DFT results

Crystal & Symmetry & Case & experiment & Functional & Remark & Result \\
\hline
AlZnCs$_2$As$_2$Br & I$\bar{4}$m2 & - & - & r2SCAN & - & mass density 4.67 g cm⁻³; energy relative to the most stable decomposition products 6 meV atom⁻¹; cohesive energy 2.96 eV atom⁻¹ \\
Nb$_2$SiC & P6$_3$/mmc & - & - & r2SCAN & - & G-modulus 118 GPa; modulus of elasticity 299 GPa \\
PbGeS2 & P21/c & - & - & r2SCAN+rVV10 & - & net magnetization 0.00 μ_B/atom \\
NiTaB$_2$ & C2/m & - & - & PBEsol & - & net magnetization 0.00 μ_B/atom \\
Zn2GeSiSb4 & I-4 & (213) surface & - & r2SCAN & - & specific surface energy 0.66 J m⁻² \\
Ti4Ge3SiO16 & P-42m & - & - & HSE06 & - & calculated energy band gap 3.86 eV \\
Sc$_2$LaBaTlSe$_2$S$_4$ & Cmmm & - & - & r2SCAN & - & mass density 4.70 g cm⁻³; energy relative to the most stable decomposition products 62 meV atom⁻¹; cohesive energy 5.02 eV atom⁻¹ \\
ordered K$_{0.5}$Na$_{0.5}$Cu$_3$S$_2$ & R$\bar{3}$m & - & - & DD-r2SCANH with spin-orbit coupling & - & calculated energy band gap 2.21 eV \\
Sn$_3$As$_4$ & P$\bar{4}$3m & temperature: 900, bands: hse06, carriers: holes, doping: 19 & - & strained cells' levels (r2SCAN, without spin-orbit coupling) & - & hole deformation potential 1.3 eV \\
Ba$_4$ZrP$_4$O$_{16}$ & R$\bar{3}$m & - & - & r2SCAN & - & compression modulus 84 GPa \\
Mg$_2$GeS$_4$ & Pnma & - & - & r2SCAN+rVV10 & - & CB to CB+1 separation ΔE at the CBM k-point 0.30 eV; minimum splitting between the top two valence bands near the VBM 0.00 eV; lowest hole effective mass in any crystal direction 1.03 m_0; effective hole mass m$_h$* along the direction of largest mass 2.36 m_0; absolute VBM offset between spin channels 0.00 eV; splitting between the top two valence bands at the VBM 0.05 eV \\
WNpO$_6$ & R$\bar{3}$ & - & - & r2SCAN+U & - & G-modulus 50 GPa; modulus of elasticity 104 GPa \\
Zn2Te7O16 & C2 & - & - & HSE06 & - & mean atomic volume 17.1 Å^3/atom \\
SnHgAg$_2$S$_4$ & Pmn2$_1$ & - & - & HSE06+D3 & - & formation energy from the elements -0.30 eV atom⁻¹ \\
PdAg$_2$O$_3$ & C2/m & - & - & phonons at Γ and the response to a field (r2SCAN) & - & relative permittivity ε$_r$ (static, AMSET input) 17.1; effective polar optical phonon energy 25 meV \\
ordered Hg$_{0.25}$Cd$_{0.75}$Sb$_{0.75}$As$_{0.5}$P$_{0.75}$(2$\bar{1}$1) & P1 & - & - & r2SCAN & may be polar & specific surface energy 0.50 J m⁻² \\
SrFe2OS2 & Pmmn & - & - & r2SCAN & - & formation energy from the elements -1.50 eV atom⁻¹ \\
CuTlSe$_4$ & Pna2$_1$ & - & - & Boltzmann equation in r2SCAN+rVV10 & - & proportion of κ$_L$ due to wave-like phonon tunnelling at 300 K (Boltzmann equation, r2SCAN) 34.00 %; ratio of largest to smallest principal lattice thermal conductivity at 300 K from the phonon Boltzmann equation at the r²SCAN level 2.33; minimum over directions of the lattice thermal conductivity κ$_l$ at 300 K from r2SCAN Boltzmann transport 0.21 W/m·K; mean phonon Γ/ω at 300 K (r2SCAN BTE) 5.20 %; mean phonon thermal conductivity κ$_{ph}$ at 300 K calculated using r2SCAN with van der Waals corrections 0.32 W/m·K \\
CuInS2 & Pmc21 & - & CuInS2 (chalcopyrite, I-42d): band gap = 1.53 eV & HSE06 & - & calculated energy band gap 1.19 eV \\
Rb7Th2Se9 & P2/m & - & - & r2SCAN & - & formation energy from the elements -1.57 eV atom⁻¹ \\
Bi$_2$Pd$_2$ScLa & R3m & temperature: 300, bands: hse06 & - & Boltzmann transport at a constant relaxation time (r2SCAN's bands fitted to HSE06's, with spin-orbit coupling) & - & Seebeck coefficient α (no doping, 300 K) 64 μV/K \\
CdGeP2 & Pna21 & - & CdGeP2 (I-42d): volume = 22.15 Å³/atom (diffraction) & r2SCAN & - & mean atomic volume 22.5 Å^3/atom \\
double perovskite Ba2MnWO6 & Fm-3m & - & - & Boltzmann equation in r2SCAN+U & without scattering by spins & lattice thermal conductivity anisotropy κ$_{max}$/κ$_{min}$ at 300 K (r2SCAN+U, BTE) 1.00; lowest directional κ$_L$ at 300 K (r²SCAN+U) 4.30 W/m·K; Tr(κ$_{ph}$)/3 at 300 K from the phonon Boltzmann equation at the r2SCAN+U level 4.31 W/m·K \\
InMnRb$_6$O$_6$ & P2/m & - & - & r2SCAN+U & - & net magnetization 0.00 μ_B/atom \\